Simulation summary

NiGaCrO4 in Imma was studied in HSE06, where its optical dielectric constant equals 4.26, its refraction index equals 2.06, its birefringence equals 0.050, its R (below Eg) equals 0.121 and its electronic dipole polarizability equals 8.80 Å³ per formula unit.
PbZr3O8 in I-42m was studied in r2SCAN, where its optical dielectric constant equals 5.50, its ε_ion equals 68.9, its refraction index equals 2.34, its birefringence equals 0.156, its R (below Eg) equals 0.162 and its electronic dipole polarizability equals 20.2 Å³ per formula unit.
Within HSE06, YPdF₅ in P1̄, no. 2 is found to have an optical dielectric constant of 2.28, a refraction index of 1.51, a birefringence of 0.133, a R (below Eg) of 0.041 and an electronic dipole polarizability of 8.24 Å³ per formula unit.
Within r2SCAN, PbZrO₃ in P4mm, no. 99 (remark: has imaginary modes) is found to have an optical dielectric constant of 5.55, a refraction index of 2.35, a birefringence of 0.062, a R (below Eg) of 0.163, an electronic dipole polarizability of 10.5 Å³ per formula unit and a maximum polar-mode LO frequency ωLO of 700 cm^-1. As measured, PbZrO3 (Pbam) has an electronic permittivity of 4.8 and a refractive index of 2.16 (at 589 nm, least principal value).
CuWO4 in P-1 was studied in r2SCAN and HSE06, where its optical dielectric constant equals 4.31, its ε_ion equals 5.39, its refraction index equals 2.08, its birefringence equals 0.219, its R (below Eg) equals 0.122 and its electronic dipole polarizability equals 9.13 Å³ per formula unit. Experiment gives CuWO4 (P-1) an electronic permittivity of 4.5 (along c, fit to index dispersion from interference fringes).
delafossite LaCuO2 in R-3m was studied in r2SCAN, where its optical dielectric constant equals 4.57, its ε_ion equals 7.70, its refraction index equals 2.14, its birefringence equals 0.138, its R (below Eg) equals 0.131 and its electronic dipole polarizability equals 9.39 Å³ per formula unit.
Within r2SCAN and r2SCAN+rVV10, SnP₂S₆ in R3, no. 146 is found to have an optical dielectric constant of 6.22, an ε_ion of 3.76, a refraction index of 2.49, a birefringence of 0.478, a R (below Eg) of 0.183 and an electronic dipole polarizability of 30.9 Å³ per formula unit. Experiment gives SnP2S6 (R3) an electronic permittivity of 4.551 (single crystal, along c, constant term A).
Within HSE06, Ba4SbPO in I4mm is found to have an optical dielectric constant of 7.21, a refraction index of 2.69, a birefringence of 0.048, a R (below Eg) of 0.209 and an electronic dipole polarizability of 38.3 Å³ per formula unit.